Simulation summary

- ordered CdSe₀.₅Te₀.₅ (space group P3m1, No. 156): DFT-HSE06 calculated band gap 1.06 eV
- Ga3AlNAs3 (space group Cm): DFT (LDA) calculated band gap 0.00 eV
- MgCu2GeTe4 (space group I-42m), +1.5% biaxial strain in the (001) plane: DFT-r2SCAN out-of-plane strain ε⊥ for the (001) orientation -1.819 %
- Te (space group P3₂21, No. 154): HSE06+D3 (remark: without LO-TO splitting) highest optical phonon frequency at Γ 189 cm^-1 [measured: Te (crystalline tellurium (helical chains), P3121): highest zone-centre phonon = 144 cm⁻¹ (Raman spectroscopy)]
- stannite SnZnCu₂Se₄: DFT-HSE06 calculated band gap 0.62 eV [measured: SnZnCu2Se4 (kesterite, I-4): band gap = 1.0 eV (approximate value)]
- Bi₄Zr₄Zn₃Mg (space group I4mm, No. 107): optB86b-vdW calculated band gap 0.00 eV
- Al₂Ga₅As₄Sb₃ (space group R3m, No. 160), -1.5% biaxial strain parallel to (101̄0), zero out-of-plane strain: DFT-HSE06 calculated band gap 0.33 eV
- IrNbHfTi (space group F4̄3m, No. 216): DFT-PBEsol volume 16.5 Å³/atom
- Ga₂HfSc₃C₂ (space group P3m1, No. 156): SevenNet-l3i5 (machine-learned potential) min. optical phonon freq. at Γ (imag. as negative) 62.34 cm^-1
- Ni₂CuW (space group I4̄m2, No. 119): r²SCAN+rVV10 volume 11.8 Å³/atom
- Zr4TiHfN6 (space group P3m1): SevenNet-0 (machine-learned potential) min. optical phonon freq. at Γ (imag. as negative) 70.56 cm^-1
- Al3NP2 (space group P3m1), -3% biaxial strain in the (0001) plane, other dimensions held: DFT-HSE06 calculated band gap 0.80 eV
- CuPdScGe₂ (space group I4̄m2, No. 119), under biaxial strain of -2.4% in the (001) plane: DFT-HSE06 volume 16.1 Å³/atom
- FeMn₅ (space group P6̄2m, No. 189): DFT-HSE06 min. optical phonon freq. at Γ (imag. as negative) -772.8 cm^-1
- Au₂LaBaAs₂ (space group P3̄m1, No. 164): DFT-PBEsol (remark: doubtful) c-axis resistivity–mean free path product 447.7 10⁻¹⁶ Ω m²
- HgAcO₆I (space group P312, No. 149): DFT-r2SCAN me* 0.43 m0
- ordered Mg₀.₅Hg₀.₅Se (space group C2/m, No. 12): r²SCAN0 calculated band gap 2.66 eV
- TiTlAu₃S₄ (space group P4̄3m, No. 215): PET-OMat-S (machine-learned potential) compression modulus 44 GPa
- Si₂CGe (space group P4̄m2, No. 115): PET-MAD-S 1.6 (machine-learned potential) volume 15.0 Å³/atom
- L12 Ir₃V: DFT-HSE06 calculated band gap 0.00 eV
- PtBaSi₃ (space group I4mm, No. 107): mBEEF calculated band gap 0.00 eV [measured: band gap = 0 eV (a metal, no gap)]
- CuBa₄LiC₂O₁₀ (space group I4̄2m, No. 121): DFT-HSE06 calculated band gap 2.75 eV
- PtPdRu₂O₈ (space group Immm, No. 71): DFT-PBEsol mean density of states in a window of roughly ±0.4 eV centred on EF 0.603 states/eV per atom
- Zr3C2 (space group R3m): DFT-PBEsol (remark: without LO-TO splitting) highest optical phonon frequency at Γ 593 cm^-1
- stannite SnHgCu₂S₄, +1.5% biaxial strain parallel to (001), zero out-of-plane strain: DFT-r2SCAN nearest-neighbor distance averaged over all atoms 2.383 Å, shortest bond length from S to its first coordination sphere 2.334 Å, maximum first-shell bond length around sulfur 2.598 Å
- Sn2Ge5C (space group Cmm2), +1.6% biaxial strain in the (100) plane: PET-OMat-S (machine-learned potential) volume 23.6 Å³/atom
- TlO (space group I4/mmm, No. 139): DFT-PBEsol volume 20.2 Å³/atom
- ZrNbWPd (space group Immm), -2% uniaxial strain along [010]: DFT-PBEsol min. optical phonon freq. at Γ (imag. as negative) 60.83 cm^-1
- Cu₂AgAl (space group P4mm, No. 99): MACE-MPA-0 (machine-learned potential) G_VRH 24.08 GPa, Hill-averaged Young's modulus 67.24 GPa, elastic stiffness constant C11 109.5 GPa, elastic stiffness constant C12 107.0 GPa, elastic stiffness constant C13 102.1 GPa, elastic stiffness constant C33 130.3 GPa
- Y₃MgN (space group Pm3̄m, No. 221), under biaxial strain of -1.5% in the (001) plane: DFT-PBEsol min. optical phonon freq. at Γ (imag. as negative) 118.6 cm^-1
- MgCN₂ (space group R3̄m, No. 166), +2% biaxial strain parallel to (112̄0), zero out-of-plane strain: EV93 calculated minimum vertical band gap 4.882 eV
- GaRuZn (space group Pmmm, No. 47): DFT-r2SCAN mean density of states in a window of roughly ±0.2 eV centred on EF 0.485 states/eV per atom, mean Fermi velocity ⟨vF⟩ 5.980 10⁵ m/s, direction-averaged Drude plasma frequency 5.979 eV, orientationally averaged ρλ figure of merit 10.54 10⁻¹⁶ Ω m²